Calculated properties

Compound, Symmetry, System, lab value, Method, Remark, Result
MoNb₃Si₈, #10, -, -, optB88-vdW, -, cell volume per atom 14.8 Å3/atom
C9Si7, Pm, -, -, PET-MAD-S 1.6 (machine-learned potential), -, cell volume per atom 10.1 Å3/atom
β-TaNO, #14, -2.4% strain applied along the [001] axis, "TaNO (baddeleyite (monoclinic), P21/c): a = 4.967, b = 5.035, c = 5.183 Å (300 K, powder XRD, on the paper's own axes)", r²SCAN, -, lattice constant a 4.996 Å; unit cell dimension b 5.080 Å; cell length c 5.071 Å; mass per unit volume 11.04 g/cc; average nearest-neighbor distance ⟨d_NN⟩ 2.032 Å; minimum first-shell coordination distance d_min of Ta 2.022 Å
TiAl, R-3m, -, -, GGA-PBE, -, DOS within ~0.2 eV of E_F 1.117 states/eV per atom; mean carrier speed at the Fermi energy 2.856 10⁵ m/s; ΔE (vs. P6̄m2 phase) 63.22 meV per atom
LiH₂N, #70, -, LiH2N (I-4): formation enthalpy = -43.5 kcal/mol (298 K), MACE-MPA-0+D3(BJ) (machine-learned potential), -, E_form -0.65 eV per atom
GeZrO3, Pm-3m, -, -, SCAN, -, theoretical minimum vertical band gap 2.070 eV
honeycomb sodium iridate, -, -, -, GGA-PBE, -, magnetic moment 0.17 Bohr magnetons per atom
VHfN₂, #123, -1.2% strain applied along the [100] axis, -, r²SCAN, not the ground state, magnetic moment 0.52 Bohr magnetons per atom
CoNiAl4, P4/nmm, -, -, MACE-MPA-0 (machine-learned potential), -, arithmetic mean of the Voigt and Reuss shear moduli 47.05 GPa; VRH Young's modulus 123.2 GPa; c11 171.7 GPa; c12 72.73 GPa; c13 78.25 GPa; c33 169.6 GPa
LaCsS₂, #166, (0001) plane strained biaxially by +2%, -, GGA-PBE, -, lowest zone-center optical phonon frequency (negative if imaginary) 53.96 cm^-1
TaMo3, P4/mmm, on the lattice of WMo3, -, PW91, -, DOS within ~0.2 eV of E_F 0.490 states/eV per atom
tungstic oxide, #113, -, WO3 (P21/c): formation enthalpy = -843.4 kJ/mol, revPBE, -, E_form -2.02 eV per atom
Zn₄CdO₅, #160, keeping the MgZn₄O₅ lattice, -, GGA-PBE, -, average nearest-neighbor distance ⟨d_NN⟩ 1.970 Å; Cd-site bond length averaged over the 4 nearest neighbours 2.146 Å
CaAl2HfO6, Imm2, at 12 GPa, -, WC, -, theoretical energy band gap 4.11 eV
CdSn₄STe₄, #160, -, -, GGA-PBE, -, E_form -0.29 eV per atom
LaZrNO2, Pmma, -, -, GGA-PBEsol, -, effective mass of electrons 0.49 m0
Li₄SbTaO₆, #5, -, -, PBE0@PBE, -, theoretical energy band gap 4.69 eV
hcp Mg, P63/mmc, +1.5% biaxial strain in the (10-10) plane, -, r²SCAN, -, DOS within ~0.2 eV of E_F 0.371 states/eV per atom; strain energy 2.191 meV per atom; mean in-plane stress σ_∥ (positive = tensile) 1.072 GPa
MoTi, #65, -2.4% strain applied along the [010] axis, -, SevenNet-l3i5 (machine-learned potential), without LO-TO splitting, top zone-centre optical mode 226 cm^-1
SnSb₂S₂Te₂, -, 2D sheet, -, r2SCAN+rVV10, doubtful, ionization potential 4.60 eV
HfAl₄MgN₆, #8, -, -, GGA-PBEsol, -, theoretical energy band gap 3.61 eV
CoPd3Si8, Pmmm, -, -, GGA-PBEsol, -, E_form -0.37 eV per atom
MnP-type nickel monosilicide, -, -0.5% strain applied along the [010] axis, -, GGA-PBEsol, -, DOS within ~0.2 eV of E_F 0.245 states/eV per atom; strain energy 0.075 meV per atom; σ_uniaxial (tensile > 0) -0.587 GPa
Ti₃HfO₈, #8, -, -, GGA-PBEsol, -, minimum first-shell coordination distance d_min of O 1.741 Å; maximum first-shell bond length around oxygen 2.298 Å
Sn₂Au₃Ni₃, #6, -, -, PET-OMat-S (machine-learned potential), -, E_form -0.05 eV per atom
NbSn₂Se₃Te₃, #156, -, -, r2SCAN+rVV10, doubtful: it includes the strain energy of another functional's geometry, E_form -0.36 eV per atom
cuprite dicopper oxide, -, -, band gap = 2.1 eV (298 K), GW (G₀W₀@LDA), -, theoretical minimum vertical band gap 1.398 eV
Ga₂NP, #156, keeping the Al₂NP lattice, -, MACE-MPA-0 (machine-learned potential), -, lowest zone-center optical phonon frequency (negative if imaginary) 89.14 cm^-1
GaInP₂, #156, -, -, GGA-PBEsol, -, cell volume per atom 22.9 Å3/atom
TiHfS₄, #10, -, -, CHGNet 0.3.0+D3(BJ) (machine-learned potential), -, cell volume per atom 19.9 Å3/atom
PtSr₂TeO₆, #12, -, -, GGA-PBEsol, -, lowest zone-center optical phonon frequency (negative if imaginary) 49.26 cm^-1; average electronic part of the relative permittivity 3.909; directionally averaged long-wavelength refractive index 1.977
PbSnPBi, #160, -, -, GGA-PBEsol, -, theoretical energy band gap 0.00 eV